First-principles data

formula, symmetry, system, method, remark, result, observed
Cd5Se3Te2, Imm2, -, mBJ, -, calculated E_g 1.46 eV, "CdSe0.6Te0.4 (hexagonal, P63mc): band gap 1.55 eV (film, optical absorption)"
InAl2P2As, Cm, -, PBEsol, -, hole effective mass m_h* harmonically averaged over directions 0.262 m₀; Voigt–Reuss–Hill shear modulus 38.84 GPa; VRH Young's modulus 99.41 GPa; Poisson's ratio (Voigt–Reuss–Hill average) 0.280; empirically estimated Vickers hardness 5.864 GPa, -
ScPtCu2, P4/mmm, at 10 GPa, AM05, -, calculated E_g 0.00 eV, -
CdRhPdZn, F-43m, -, PET-OMAD-S (machine-learned potential), without LO-TO splitting, ω_max(Γ) 203 cm⁻¹, -
Sr2ScNbO6, C2/m, shear strain of +1.2% between the [001] and [010] directions, SCAN0, -, calculated E_g 5.60 eV, -
CaPdP, P63/mmc, -, r2SCAN, -, calculated E_g 0.00 eV, -
BaB2ZrO6, R-3, -, r2SCAN, -, static dielectric constant 13.5, "BaB2ZrO6 (phase not stated): static permittivity 7 (ceramic, commercial LTCC product)"
Sc2MoB6, P6/mmm, -, TM, -, formation energy from the elements -0.86 eV atom⁻¹, -